Ge₂N₂O in Cmc2₁ by GGA-PBEsol -> a-axis lattice constant 9.343 Å, unit cell dimension b 5.782 Å, unit cell dimension c 5.127 Å, crystal density 4.539 g cm⁻³, maximum first-shell Ge–neighbour separation r_max 1.836 Å [measured: a = 9.312, b = 5.755, c = 5.105 Å (diffraction, on the paper's own axes)]
HfO2 in P42/nmc, +2% uniaxial strain along [001] by GGA-PBE -> lowest zone-center optical phonon frequency (negative if imaginary) 16.45 cm-1
MgTi₄O₈ in R3̄m, +1.5% (0001) biaxial strain by GGA-PBE -> DOS near E_F (about ±0.4 eV) 0.331 states/eV per atom
MgO in Fm3̄m, +2.4% (001) biaxial strain by GGA-PBE (remark: without LO-TO splitting) -> top zone-centre optical mode 427 cm-1 [measured: unstrained MgO (rocksalt, Fm-3m): highest zone-centre phonon = 396.5 cm⁻¹ (single crystal, 295 K, infrared reflectance)]
K₂MgSnO₄ in F4̄3m by MACE-MPA-0 (machine-learned potential) -> E_f -1.8 eV atom⁻¹
MgZnO2 in Pmc21 by r2SCAN meta-GGA -> volume per atom 12 Å3/atom
ordered Mg₀.₂Cd₀.₈O in R3m by SevenNet-l3i5+D3(BJ) (machine-learned potential) -> volume per atom 16 Å3/atom
ordered Sc₀.₈Al₀.₂N in R3̄m by PET-MAD-S 1.6 (machine-learned potential) -> E_f -2.0 eV atom⁻¹
P-AuBr, +1.2% (001) biaxial strain by r2SCAN+D3(BJ) -> hole conductivity effective mass (directional harmonic mean) 0.680 m0, strain energy 0.619 meV/atom, mean biaxial stress (tension positive) 0.310 GPa
BiTe in R3̄m, +0.5% (0001) biaxial strain by MACE-MPA-0 (machine-learned potential) (remark: doubtful: it relaxed to a cell whose proportions differ from the given one's by over 8%) -> volume per atom 34 Å3/atom [measured: unstrained BiTe (P-3m1): volume = 33.89 Å³/atom (diffraction)]
ScMn₈Al₄ in C2 by GGA-PBE -> volume per atom 13 Å3/atom
InB₃P₄ in P4̄3m by GGA-PBE -> compression modulus 118 GPa
Cs₂RbInF₆ in Fm3̄m by GW (G0W0@PBE) -> calculated E_gap 8.6 eV
Gd₂RhSi₃ in P6₃/mmc by PBE+U -> maximum local spin moment 6.910 μ_B
Hf₂N₂S in P6₃/mmc by PET-MAD-S 1.6 (machine-learned potential) -> E_f -2.0 eV atom⁻¹
ordered Hf₀.₅Ti₀.₅Si in Cmmm by optB86b-vdW -> E_f -0.5 eV atom⁻¹